Calculated properties

Within DFT-HSE06, Mn2TiSe4 in Cmmm is found to have a calculated minimum direct band gap of 0.42 eV.

The (1 1 1) facet of D8m pentatungsten trisilicide was studied in DFT-r2SCAN, where its electron work function equals 4.55 eV.

Within r²SCAN+rVV10, InZrSbO$_6$ in P6$_3$22 is found to have an enthalpy of formation of -2.29 eV atom⁻¹.

Within r²SCAN+rVV10, MnVSe$_3$F in C2/m is found to have a cell volume per atom of 19.1 Å³/atom.

Within r²SCAN+U+rVV10, FeTa$_3$O$_6$F$_6$ in P2$_1$/c is found to have a shear modulus μ of 52 GPa and an E of 100 GPa.

silver titanium fluoride (AgTiF$_6$) in C2 was studied in r²SCAN+U, where its calculated density equals 3.17 g/cm^3 and its E$_{hull}$ (compound itself excluded from the hull) equals 95 meV/atom.

yttrium bismuth osmium oxide (YBi$_2$OsO$_7$) in Amm2 was studied in DFT-r2SCAN, where its total magnetic moment per atom equals 0.00 μ_B/atom.

manganese silver arsenide (MnAgAs) in P4/nmm was studied in DFT-r2SCAN, where its largest site-resolved magnetic moment equals 3.75 μ_B, its J$_s$ equals 0.00 T, its absolute spin polarisation at the Fermi level equals 0.00 % and its magnetic energy difference ΔE = E$_{other}$ − E$_{FM}$ (lowest-energy other order) equals -272.6 meV per magnetic atom.

magnesium manganese vanadium oxide (MgMnVO$_4$) in Imma was studied in r²SCAN+U, where its largest site-resolved magnetic moment equals 3.99 μ_B, its J$_s$ equals 0.00 T and its magnetic energy difference ΔE = E$_{other}$ − E$_{FM}$ (lowest-energy other order) equals -10 meV per magnetic atom.

Within DFT-r2SCAN, YAg3PdO4 in C2/m is found to have a cell volume per atom of 15.2 Å³/atom.

iron molybdenum oxide (Fe$_2$MoO$_6$) in Aea2 was studied in r²SCAN+U, where its largest site-resolved magnetic moment equals 3.79 μ_B, its J$_s$ equals 0.00 T and its magnetic energy difference ΔE = E$_{other}$ − E$_{FM}$ (lowest-energy other order) equals -205 meV per magnetic atom.

lithium aluminum vanadium oxide (LiAlV$_2$O$_4$) in P2/m was studied in r²SCAN+U, where its largest site-resolved magnetic moment equals 2.15 μ_B, its J$_s$ equals 0.00 T and its magnetic energy difference ΔE = E$_{other}$ − E$_{FM}$ (lowest-energy other order) equals -372 meV per magnetic atom.

Within DFT-r2SCAN, thallium ytterbium zinc chloride (TlYbZnCl$_7$) in P$\bar{1}$ (remark: the magnetic order is undecided) is found to have a total magnetic moment per atom of 0.00 μ_B/atom.

Within DFT-r2SCAN, scandium palladium boride (ScPdB) in P$\bar{6}$2m is found to have a shear modulus μ of 70 GPa and an E of 181 GPa.

Zn3PtO5 in Pca21 was studied in DFT-r2SCAN, where its cell volume per atom equals 11.4 Å³/atom.

Within r²SCAN+rVV10, the (100) surface of Zn9Be2Mn2As2Te10 in P-4m2 (remark: may be polar) is found to have a surface formation energy of 0.54 J m-2.

Within DFT-r2SCAN, calcium orthostannate (Ca$_2$SnO$_4$) in Cmmm (ISPIN = 1) is found to have an enthalpy of formation of -2.65 eV atom⁻¹.

lanthanum gallium oxide (LaGa$_3$O$_3$) in P$\bar{3}$ was studied in DFT-r2SCAN, where its calculated bandgap energy equals 0.00 eV.

Mg$_7$Zn$_2$Fe$_{21}$O$_{39}$N in Cm was studied in DFT-r2SCAN, where its cell volume per atom equals 10.7 Å³/atom.

Zn$_2$GeO$_3$ in Fm$\bar{3}$c was studied in DFT-r2SCAN, where its cell volume per atom equals 13.0 Å³/atom.

Ta3CoB4 in Pnma was studied in DFT-r2SCAN, where its total magnetic moment per atom equals 0.00 μ_B/atom.

manganese (Mn) in I$\bar{4}$3m was studied in DFT-r2SCAN, where its cell volume per atom equals 14.3 Å³/atom. In the lab, it shows a volume of 12.20 Å³/atom (diffraction).

Co2Ni3In in P-3m1 was studied in DFT-r2SCAN (remark: the magnetic order is undecided), where its total magnetic moment per atom equals 0.82 μ_B/atom.

Within r²SCAN+rVV10, Al$_2$TeS$_5$ in R$\bar{3}$m is found to have a total magnetic moment per atom of 0.00 μ_B/atom.